Simulation summary

HSE06 hybrid DFT gives Sn substituting for Nb in BiNbO4 (C2/c) (1 in 4) a calculated largest gap near E_F of 3.513 eV and a calculated ε(lowest unoccupied) − ε(highest occupied) of 0.000 eV. Measurements on undoped BiNbO4 (phase not stated) find a band gap of 2.6 eV. r2SCAN meta-GGA predicts that a neutral In interstitial in InGa6AlN8 (F-43m) (32-atom cell, from the pure elements) has an energy of formation of 9.97 eV. r2SCAN meta-GGA gives AlInPt2Mg4 (P-6m2) a lattice parameter along the a axis of 4.507 Å and a c lattice constant of 8.509 Å. DFT (PBEsol) gives AgRhTe4 (P2/m) an electronic density of states near the Fermi level (within about 0.4 eV) of 0.413 states/eV per atom. DFT (PBEsol) gives Ga2Ag3Au8(110) (Cmmm) (13.9 Å film) a γ_surf of 0.87 J/m^2. r2SCAN meta-GGA gives Sb substituting for As (next to 4 In) in In5Ga2P5As2 (Imm2) (1 in 4) a lattice parameter along the a axis of 4.136 Å, a unit-cell edge length b of 4.142 Å, a c lattice constant of 41.27 Å, a ⟨d⟩ from the doped site to its 4 NNs of 2.742 Å and a volume change per atom of 1.640 %. HLE16 gives K3Cl2I(11-20) (P-3m1) (11.4 Å film) a calculated minimum direct energy gap of 4.669 eV. vdW-DF-cx predicts that InAlNSb (P3m1) has a volume per atom of 22.1 Å^3/atom. HSE06 hybrid DFT predicts that Ba_{i}× in Ti4BaS8 (R-3m) (26-atom cell) has an electronic density of states near the Fermi level (within about 0.4 eV) of 0.439 states/eV per atom. HISS predicts that Co_{Au}× (next to 7 Al) in Al6Au3Co (P3m1) (40-atom cell) has an electronic density of states near the Fermi level (within about 0.4 eV) of 0.163 states/eV per atom. DFT (PBEsol) gives Ga_{Al} in Al2Hf5N3 (R-3m) (1 in 8) an electronic density of states near the Fermi level (within about 0.4 eV) of 0.341 states/eV per atom. r2SCAN meta-GGA predicts that CuSr2Si (R3m) has an enthalpy of formation of -0.35 eV per atom. r2SCAN meta-GGA gives a neutral La vacancy in La2Pt3IrSn4 (C222) (30-atom cell) an electronic density of states near the Fermi level (within about 0.4 eV) of 0.528 states/eV per atom. r2SCAN meta-GGA gives V_{C}× (site 6 of 8) in Ta5Zr3C8 (Cm) (48-atom cell) an electronic density of states near the Fermi level (within about 0.4 eV) of 0.255 states/eV per atom. r²SCAN+rVV10 predicts that Sc2Sr2O5(010) (C2/m) (6.2 Å film) has an E_vac − E_CBM of 1.07 eV. r2SCAN meta-GGA gives the (110) facet of titanium monoselenide (TiSe) (Pnma) (7.5 Å film) an ionization energy of 3.87 eV. HSE06 hybrid DFT gives the (110) surface of RhAsS (P213) (8.1 Å film) a calculated band-gap energy of 0.42 eV. Experiment gives bulk RhAsS (phase not stated) a band gap of 1.2 eV. DFT (PBEsol) predicts that V_{Sr}× in HfLa2SrO6 (R3) (40-atom cell) has a total spin magnetic moment of the cell of 2 Bohr magnetons and a maximum spin magnetic moment on a single atom of 0.193 Bohr magnetons. r2SCAN meta-GGA gives MoTa5C5 (P1) a volume per atom of 11.9 Å^3/atom. r²SCAN+rVV10 gives Ge2Sb2SeTe4(010) (Cm) (11.8 Å film) a calculated band-gap energy of 0.84 eV. Measurements on Ge2Sb2SeTe4 (alloy, R-3m) find a band gap of 0.59 eV (film, FTIR reflectance and ellipsometry). DFT (PBEsol) gives Na_{Si} in silica (SiO2) (P6_322) (1 in 12) a total spin magnetic moment of the cell of 3 Bohr magnetons and a maximum spin magnetic moment on a single atom of 0.503 Bohr magnetons. PBEsol+DMFT predicts that V_{O}× in MnHgO3 (R-3) (40-atom cell) has a maximum long-time d-shell magnetic moment in the paramagnetic phase of 3.085 Bohr magnetons and a largest instantaneous d-shell magnetic moment of 3.291 Bohr magnetons. BLYP gives post-perovskite calcium iridate a spin polarization around the Fermi energy of -7.31 %. r2SCAN meta-GGA gives ZnCo2Y3(110) (P4/mmm) (4.7 Å film) (remark: doubtful) a workfunction of 2.89 eV.